| compound | space group | method | V/N [Å^3/atom] | observed |
|---|---|---|---|---|
| titanium niobium carbide TiNbC2 | P4/mmm, #123 | SevenNet-l3i5 (machine-learned potential) | 10.9 | - |
| rock-salt niobium monocarbide | Fm-3m, #225 | r2SCAN | 11.2 | volume = 11.16 Å³/atom (diffraction) |